{"compound": "strontium palladium chloride SrPdCl6", "space_group": "R-3, no. 148", "method": "r²SCAN", "atomic volume [A^3/atom]": 26.0}
{"compound": "AgPdSn intermetallic", "space_group": "Amm2, no. 38", "method": "HISS", "mean density of states in a window of roughly ±0.4 eV centred on E_F [states/eV per atom]": 0.263}
{"compound": "mercury indium aluminum bromide Hg2InAlBr4", "space_group": "Cm, no. 8", "method": "PBEsol", "softest optical mode frequency at q = 0 (negative if unstable) [1/cm]": 12.67, "ε_∞ (isotropic average)": 6.102, "static refractive index n(0) averaged over directions": 2.470}
{"compound": "Ca2Pt3Au intermetallic", "space_group": "R-3m, no. 166", "method": "PBEsol", "elastic stiffness constant C33 [GPa]": 224.5, "elastic stiffness constant C44 [GPa]": 48.87, "Poisson's ratio (Hill)": 0.313, "isotropic aggregate V_P [km s⁻¹]": 4.117, "transverse acoustic velocity v_T in polycrystalline form [km s⁻¹]": 2.146, "Debye temperature (elastic) [K]": 268.8}
{"compound": "francium potassium fluoride FrK2F3", "space_group": "P-3m1, no. 164", "system": "+1.2% [0001] uniaxial strain", "method": "SG4", "static k value": 8.8}
{"compound": "RbSrH2F", "space_group": "P4/mmm, no. 123", "method": "CAM-B3LYP", "elastic stiffness constant C33 [GPa]": 97.37, "elastic stiffness constant C44 [GPa]": 13.37, "Poisson's ratio (Hill)": 0.234, "isotropic aggregate V_P [km s⁻¹]": 4.077, "transverse acoustic velocity v_T in polycrystalline form [km s⁻¹]": 2.402, "Debye temperature (elastic) [K]": 283.1}
{"compound": "hafnium ruthenium aluminum carbide Hf4RuAlC2", "space_group": "P-6m2, no. 187", "method": "vdW-DF3-opt2", "mean density of states in a window of roughly ±0.2 eV centred on E_F [states/eV per atom]": 0.539}
{"compound": "V2Ga3 intermetallic", "space_group": "C2/m, no. 12", "system": "in the V2Al3 lattice", "method": "HSE12", "calculated bandgap [eV]": 0.00}
{"compound": "HfZr2GeC4", "space_group": "P3m1, no. 156", "method": "PBEsol", "remark": "doubtful", "ε_∞ (isotropic average)": 15.49, "direction-averaged lattice contribution to the thermal conductivity at 300 K [W/(m K)]": 36.18, "κ_lat ⊥ c at 300 K [W/(m K)]": 46.31, "c-axis phonon thermal conductivity κ_ph at T = 300 K [W/(m K)]": 15.93, "average lattice thermal conductivity of the isotopically pure crystal at 300 K [W/(m K)]": 41.98, "static refractive index n(0) averaged over directions": 3.936}
{"compound": "KNa3C4N4", "space_group": "Fmm2, no. 42", "method": "r²SCAN", "average distance from K to its 8 nearest neighbors [Å]": 2.905}
{"compound": "titanium molybdenum tantalum silicide TiMo2TaSi4", "space_group": "Pmm2, no. 25", "method": "HISS", "remark": "without LO-TO splitting", "maximum zone-center phonon frequency (no LO-TO splitting) [1/cm]": 436}
{"compound": "MgHg4SeTe4", "space_group": "Imm2, no. 44", "method": "r²SCAN", "softest optical mode frequency at q = 0 (negative if unstable) [1/cm]": 12.00}
{"compound": "strontium silver selenide SrAg2Se2", "space_group": "P-3m1, no. 164", "method": "PBEsol", "elastic stiffness constant C13 [GPa]": 39.48, "elastic stiffness constant C33 [GPa]": 86.40, "elastic stiffness constant C44 [GPa]": 10.24, "Poisson's ratio (Hill)": 0.363, "isotropic aggregate V_P [km s⁻¹]": 3.520, "transverse acoustic velocity v_T in polycrystalline form [km s⁻¹]": 1.631}
{"compound": "scandium gallium aluminum nitride ScGaAl2N4", "space_group": "Cmmm, no. 65", "system": "-1.5% [100] uniaxial strain", "method": "PBEsol", "energy relative to the unstrained structure [meV atom⁻¹]": 2.647, "σ (uniaxial, tension positive) [GPa]": -6.125}
{"compound": "TiNbAl2", "space_group": "P4/mmm", "method": "LDA", "formation energy per atom [eV per atom]": -0.38}
{"compound": "AgGaSe2O8", "space_group": "C2/m, no. 12", "method": "MACE-MPA-0 (machine-learned potential)", "bulk modulus B_0 [GPa]": 41}
{"compound": "Ta2W2Cu intermetallic", "space_group": "I4/mmm, no. 139", "method": "optB88-vdW", "formation energy per atom [eV per atom]": 0.07}
{"compound": "HfAl2 intermetallic", "space_group": "Cmmm, no. 65", "method": "BLYP", "calculated bandgap [eV]": 0.00}
{"compound": "Ga2In2Te5Se", "space_group": "Cm", "method": "r2SCAN+D3(BJ)", "average nearest-neighbor distance at the 6-coordinate In site [Å]": 2.941}
{"compound": "Be2Zn3Se4Te", "space_group": "R3m, no. 160", "system": "under biaxial strain of -2% in the (11-20) plane", "method": "HSE06", "calculated minimum direct energy gap [eV]": 2.559, "energy relative to the unstrained structure [meV atom⁻¹]": 7.369, "mean in-plane stress (negative in compression) [GPa]": -2.752}
{"compound": "Cu2TlAlS3Se", "space_group": "P1, no. 1", "method": "PBEsol0+SOC", "calculated bandgap [eV]": 1.90}
{"compound": "MnRh2Al3 intermetallic", "space_group": "P4/mmm, no. 123", "system": "under biaxial strain of +3% in the (110) plane", "method": "r²SCAN", "ε_zz (z normal to the (110) plane) [%]": -1.887}
{"compound": "lanthanum zinc oxide La2ZnO2", "space_group": "I4/mmm, no. 139", "method": "PBEsol", "atomic volume [A^3/atom]": 21.2}
{"compound": "MgScZn2 intermetallic", "space_group": "Fm-3m, no. 225", "method": "r²SCAN", "formation energy per atom [eV per atom]": -0.34}
{"compound": "Ta2Ti3CN4", "space_group": "P-6m2, no. 187", "method": "PBEsol", "bulk modulus B_0 [GPa]": 295}
{"compound": "Sc2O2IBr", "space_group": "C2/m", "method": "vdW-DF2", "remark": "doubtful: the cell and its end members may not have kept one structure", "mixing energy relative to ScOI and ScOBr in the C2/m structure [meV atom⁻¹]": 10.81}
{"compound": "GaS", "space_group": "P63/mmc", "system": "started as NiAs type", "method": "TASK", "mean density of states in a window of roughly ±0.2 eV centred on E_F [states/eV per atom]": 0.251, "avg. Fermi velocity v_F [10⁵ m/s]": 9.225}
{"compound": "B6O", "space_group": "R-3m, no. 166", "system": "at 6 GPa", "method": "r²SCAN", "cell parameter a [Å]": 5.340, "unit-cell parameter c [Å]": 12.15, "density ρ [g/cc]": 2.686, "average nearest-neighbor distance [Å]": 1.564, "shortest center-to-vertex distance in the O coordination polyhedron [Å]": 1.481, "longest O–neighbour distance in the first coordination sphere [Å]": 1.481, "expt.": "B6O (B4C type, R-3m) at ambient pressure: density = 2.65 g/cm³ (powder, calculated from cell for B12O2, X-ray density); B6O (R-3m) at ambient pressure: a = 5.386, c = 12.319 Å (diffraction)"}
{"compound": "K2CdZrO4", "space_group": "I-4", "method": "r2SCAN+D3(BJ)-ATM", "calculated minimum direct energy gap [eV]": 3.723}
{"compound": "Ca4GeAs", "space_group": "P4/mmm, no. 123", "method": "r²SCAN", "calculated bandgap [eV]": 0.00}
{"compound": "Sc3HfZr2Ni6 intermetallic", "space_group": "C2/m, no. 12", "system": "under biaxial strain of +2% in the (001) plane", "method": "PBEsol", "atomic volume [A^3/atom]": 15.8}
{"compound": "Ca2ZnPtN", "space_group": "P4/mmm", "method": "r²SCAN", "bulk modulus B_0 [GPa]": 81}